Simulation summary

- Ir2CuB2 (space group P-3m1), slab: large: r²SCAN (remark: −0.45 eV on another face) energy of adsorption of H2O (r²SCAN meta-GGA) -1.04 eV
- (0001)-oriented Na2MgB4 surface (space group R-3m): r²SCAN work function Φ 3.57 eV
- Cs4In5TaSe12 (space group I-42m): HSE06 formation energy per atom -0.97 eV/atom
- Mg3SiTe (space group R-3m): r2SCAN+rVV10 calculated smallest valence-to-conduction band separation at the same k-point 1.67 eV
- CoGa5O9 (space group P-3): r²SCAN B0 239 GPa
- Nb4O9(O2) (space group P1): r²SCAN formation energy per atom -2.58 eV/atom
- γ-indium(II) selenide (space group R3m), hydrogen in an interstitial position: the study of a defect (r2SCAN+rVV10, against HSE06's band edges) E_form (mid-gap Fermi level, growth conditions favoring the defect) 1.78 eV
- K3Sc3Po2Se4 (space group C2/m), neutral selenium vacancy defect: r²SCAN total magnetic moment change ΔM upon vacancy formation 1.12 μ_B
- Ta2Co2AlSb (space group I-42d): HSE06 calculated E_gap 1.37 eV
- β1-NiZn: r²SCAN B0 171 GPa
- (0001)-oriented Sb(SeO3)F3 surface (space group R-3m): r2SCAN+rVV10 (remark: perhaps lowered by a distortion) specific surface energy 0.09 J m-2
- VGeSi (space group P3_212): r²SCAN calculated E_gap 0.00 eV
- (1 1 0)-oriented WGa4 surface (space group Im-3m): r²SCAN specific surface energy 1.48 J m-2
- Ca7Si2As2 (space group Fd-3m): r2SCAN+rVV10 formation energy per atom -0.85 eV/atom
- LaReO4(CO3) (space group P2_1), (2 0 -1) facet: r2SCAN+rVV10 specific surface energy 0.51 J m-2
- IrV2O6 (space group P4_2/mnm): r²SCAN max. atomic moment 0.61 μ_B, Js 0.13 T, absolute DOS spin polarization at EF 100 %, magnetic energy difference ΔE = E_other − EFM (lowest-energy other order) 9 meV per magnetic atom
- YPt2 (space group Fd-3m): PBEsol V/N 18.3 Å³ per atom [lab value: volume = 18.34 Å³/atom (diffraction)]
- (2 1 1)-oriented Zn2SnSiP4 surface (space group I-4): r²SCAN specific surface energy 0.94 J m-2
- Mg2SnSiAs4 (space group I-4): the study of doping limits (r2SCAN+rVV10, against HSE06's band edges) n-type pinning energy below the CBM 0.28 eV, p-type Fermi-level pinning energy above the valence-band maximum 0.46 eV, larger of the doping-limit offsets EC − E_lim(n) and E_lim(p) − EV 0.46 eV
- Y7Th2C3N3F6 (space group P3m1): r²SCAN shear elastic modulus 74 GPa, Young's modulus of elasticity 188 GPa
- Ni8OSe15 (space group P1): r²SCAN max. atomic moment 1.26 μ_B
- SmTlSi (space group Cmcm): r2SCAN+rVV10 (remark: 4f moments left out) magnetic moment per atom 0.00 μB/atom
- alpha-zinc diphosphide: r2SCAN+rVV10 magnetic moment per atom 0.00 μB/atom
- Gd4Si3O12 (space group R3), site: Gd4: r2SCAN+U, at the excited state's structure depth of the Ce³⁺ 5d level below the conduction band minimum 1.17 eV